[an NMR calculation (GIPAW in r2SCAN-L, calibrated on measured shifts)] CaZrV2O8 (space group I-4m2), element: O: average ¹⁷O NMR shift δ = 598 ppm
[r²SCAN] ZnIn2SnO6 (space group Ibca): magnetic moment = 0.0 Bohr magnetons per atom
[r²SCAN] La4FeSi5O18 (space group Pm): K_0 = 61 GPa
[r²SCAN] 2H delafossite copper aluminum dioxide: K_0 = 188 GPa [experimental value: CuAlO2 (R-3m): bulk modulus = 200 GPa (high-pressure X-ray diffraction)]
[r²SCAN] WMn2B4 (110) surface (space group Immm): work function Φ = 4.7 eV
[r²SCAN] Ga2GeO5 (010) surface (space group P-1): valence band maximum below the vacuum level = 7.7 eV
[G0W0 from r2SCAN (with r2SCAN's spin-orbit coupling added)] Rb2Sn2O3 (space group R-3m): minimum vertical band gap from one-shot GW with spin-orbit coupling = 2.36 eV, smallest vertical gap minus band gap by single-shot GW including spin-orbit effects = 0.00 eV
[r²SCAN] Hf2Si (space group I4/mcm): formation energy of the most stable exchange antisite pair = 4.97 eV
[GGA-PBEsol] Zr5N2 (201) surface (space group C2/c): surface energy σ = 2.2 J m-2
[r²SCAN] AgPtTeO6 (space group C2/c): shear elastic modulus = 41 GPa, elastic modulus = 110 GPa
[r²SCAN] Y16CrSe15S16 (space group Cm) (remark: the magnetic order is undecided): largest atomic magnetic moment = 3.12 Bohr magnetons, μ_0M = 0.04 T, absolute spin polarisation at the Fermi level = 8 %, ferromagnetic stabilization energy relative to the lowest competing magnetic order = 0.0 meV per magnetic atom
[r²SCAN] NbGe (001) surface (space group Pnma): work function Φ = 4.1 eV
[r²SCAN] GaAlAsP (102) surface (space group I212121): valence band maximum below the vacuum level = 5.6 eV
[r2SCAN+rVV10] AlTaO4 (aluminum orthotantalate) (space group C2/m), point defect V_Al^×: change in total cell magnetization due to one vacancy = 1 Bohr magnetons
[r2SCANh] Cu4Al4(SO4)7(SeO4) (space group Cm): computed E_gap = 3.5 eV
[r2SCAN+rVV10] ordered InSe0.5S2.5 (space group P1): position of the hole polaron level relative to the valence band edge = 1.59 eV, self-trapping energy of the hole polaron = 0.57 eV